First-principles data

crystal & symmetry & case & measured & method & remark & result \\
\hline
C₇H₄Cl₂O & P2₁ & - & - & r²SCAN+rVV10 & - & calculated band gap 2.79 eV \\
NbV2P & Cmcm & -3% biaxial strain in the (001) plane & - & PBEsol+DMFT & - & largest lasting moment of a d shell in the paramagnet 0.140 μB; largest instantaneous moment of a d shell 1.828 μB; mass enhancement of the quasiparticles 1.210 \\
HgInTeI & P3m1 & (0001) biaxial strain, ε = +1.6% & - & HSE06+D3 & - & lattice constant a 4.407 Å; lattice constant c 9.044 Å; density 6.222 g/cm³; mean distance to the nearest neighbour 2.805 Å; shortest distance from In to its first shell of neighbours 2.673 Å; longest distance from In to its first shell of neighbours 2.855 Å \\
Li2YScTe4 & P-1 & - & - & PBEsol & - & volume 26.0 Å³/atom \\
PbSrCrSnO₆ & F4̄3m & - & - & HSEsol & - & net moment 0.20 μB/atom \\
NbMoMgC & P3̄m1 & - & - & HSE06 & doubtful: it includes the strain energy of another functional's geometry & energy of formation -0.18 eV/atom \\
anti-ThCr2Si2-type Er₂BiO₂ & - & under 2.5 GPa & - & PBEsol & - & density of states within about 0.2 eV of the Fermi level 2.660 states/eV per atom; spin polarisation near the Fermi level -95.15 %; largest spin moment on one atom 2.698 μB \\
Sc₂GeS₄ & C2/m & - & - & HSE06 & - & calculated smallest direct gap 1.823 eV \\
Cu3Au-type PtCu₃ & - & - & - & vdW-DF & - & density of states within about 0.2 eV of the Fermi level 0.396 states/eV per atom \\
IrAsTe & Pmn2₁ & - & - & SCAN & doubtful: the gap is so narrow that the bands may be crossed or inverted & calculated smallest direct gap 1.401 eV \\
Ba2FeTaO6 & P4/mmm & +1.6% biaxial strain in the (001) plane, other dimensions held & - & PET-OMat-S (machine-learned potential) & not the ground state & energy relative to the unstrained cell 8.009 meV/atom; mean in-plane stress, positive in tension 5.538 GPa \\
LiNbRuPb & F4̄3m & - & - & PET-OMat-S+D3(BJ) (machine-learned potential) & - & energy of formation -0.13 eV/atom \\
Ba₂SrCaSe₃S & C2/m & ordered, space group C2/m, 42% unlike pairs & - & r²SCAN & - & volume 31.6 Å³/atom \\
CaIn₂Te₄ & I422 & (001) biaxial strain, ε = -4.5% & - & r²SCAN & - & volume 32.2 Å³/atom \\
Ni₂CuAuTe₈ & C2/m & - & - & r²SCAN+rVV10 & - & calculated band gap 0.00 eV \\
C₆HI₂N₃O₆ & C2 & - & - & PBE0 & - & calculated band gap 3.77 eV \\
MgZr₄N₅ & Immm & - & - & r²SCAN & - & longest distance from Mg to its first shell of neighbours 2.272 Å \\
Ir₂CoPdSi₂ & P3m1 & (0001) biaxial strain, ε = -1% & - & r²SCAN & - & calculated band gap 0.00 eV \\
LuV₂ & P6/mmm & - & - & HSE06 & - & volume 17.7 Å³/atom \\
zinc tin trioxide & Amm2 & - & - & LDA & - & mean electron mass 0.22 m_e \\
Ru3Pt2Ni & P3m1 & - & - & optB86b-vdW & doubtful: it includes the strain energy of another functional's geometry & energy of formation 0.07 eV/atom \\
Y₃Ni₂ZnAl₃ & P6̄2m & - & - & PBEsol+DMFT & - & largest lasting moment of a d shell in the paramagnet 0.045 μB; largest instantaneous moment of a d shell 1.007 μB; mass enhancement of the quasiparticles 1.078 \\
Cu₃NbTe₄ & I4̄2m & - & - & r²SCAN & - & calculated band gap 0.00 eV \\
MgGeO3 & P4mm & - & MgGeO3 (Pbca): optical gap 5.68 eV (polycrystal, 295 K, diffuse reflectance) & rev-vdW-DF2 & - & calculated smallest direct gap 2.383 eV \\
Ga₅Al₃Te₃Se₅ & P3m1 & under 1 GPa & - & rev-vdW-DF2 & - & hole mass (harmonic mean over directions) 0.249 m_e \\
CuGe₂SSe₂ & P3m1 & - & - & SOGGA11 & - & density of states within about 0.4 eV of the Fermi level 0.327 states/eV per atom \\
2H-niobium(IV) sulfide & - & - & - & GFN1-xTB (tight binding) & doubtful: it relaxed to a cell whose proportions differ from the given one's by over 8% & volume 15.6 Å³/atom \\
Ta₂MnCuPt₁₂ & I4/mmm & (001) biaxial strain, ε = -1% & - & PBEsol & - & lattice constant a 5.490 Å; lattice constant c 15.67 Å; density 19.84 g/cm³; mean distance to the nearest neighbour 2.737 Å; shortest distance from Cu to its first shell of neighbours 2.745 Å; longest distance from Cu to its first shell of neighbours 2.760 Å \\
CaAg₂ & P6/mmm & - & CaAg2 (KHg2 type, Imma): formation enthalpy -72.31 kJ/mol (solution calorimetry) & MS2 & - & energy of formation -0.20 eV/atom \\
BeHg₃S₄ & P4̄3m & - & - & PBEsol & - & hole mass (harmonic mean over directions) 0.877 m_e \\
Ca₂PtO₄ & Cmmm & - & - & r²SCAN & - & mean electron mass 1.28 m_e \\
Ru₄FeGa₅ & P4/mmm & - & - & PET-OMat-S (machine-learned potential) & - & lowest optical phonon at the zone centre (negative if imaginary) 55.13 cm⁻¹ \\